[DFT (r2SCAN)] orthorhombic Ca₂Pd₂Ge (Fdd2): theoretical energy gap = 0.00 eV
[DFT-PBE] hexagonal CeB₂ (P6/mmm): V/N = 12.3 Å^3/atom
[hybrid DFT (HSE06)] trigonal KFeIO₆ (P312): theoretical minimum direct band gap = 3.40 eV
[DD-r²SCANH] monoclinic Ca₂AlCl₇ (C2): theoretical energy gap = 8.32 eV
[DFT (r2SCAN)] orthorhombic LaNi₄Si (Cmmm): shear modulus μ = 57.9 GPa, Young's modulus E = 154 GPa
[hybrid DFT (HSE06)] rhombohedral Na₃AuS₂ (R3̄c): net magnetic moment μ = 0.00 μB/atom
[r²SCAN+rVV10] rhombohedral Gd₂C (R3̄m): E_form = -0.35 eV/atom
[DFT (r2SCAN)] rhombohedral Ca₅Cu₂S₄ (R3̄m): net magnetic moment μ = 0.00 μB/atom
[DFT (r2SCAN)] KH4BO4 (I-4): r2SCAN electronic dielectric constant = 2.23
[PBE+U] cubic Sr₂FeSiO₆ (Fm3̄m): maximum local moment m_max = 3.92 Bohr magnetons, net magnetization = 0.61 T, Fermi-level spin polarization magnitude = 83 %, energy by which FM order is favored over the best competing order = 16 meV per magnetic atom
[r²SCAN with independent particles and HSE06's gap, where absorption reaches 1 per μm] trigonal Sr₃Ca₃P₄ (P3m1), gap: HSE06, wavelength: 589, thickness: 500 (remark: by direct transitions alone, 0.18 eV above the indirect gap): threshold energy hν for an absorption coefficient of 1 per micron = 2.54 eV
[r²SCAN+rVV10] trigonal GaTeI (P3m1): E_form = -0.47 eV/atom
[DFT-PBE] orthorhombic Ca₂As (Pnma): E_form = -0.87 eV/atom
[G0W0@r²SCAN, before the exciton] Sr5As3H (P63/mcm): theoretical G₀W₀ quasiparticle gap (excitonic effects neglected) = 1.67 eV
[DFT (r2SCAN)] monoclinic BaCu₂S₂ (C2/m): net magnetic moment μ = 0.00 μB/atom
[DFT (r2SCAN)] Mn3Si2Te6 (P-31c): maximum local moment m_max = 4.47 Bohr magnetons, net magnetization = 0.19 T, energy by which FM order is favored over the best competing order = -51 meV per magnetic atom; vs experiment: ordered moment = 4.2 μB (single crystal, for Mn, 4 K, single-crystal neutron diffraction)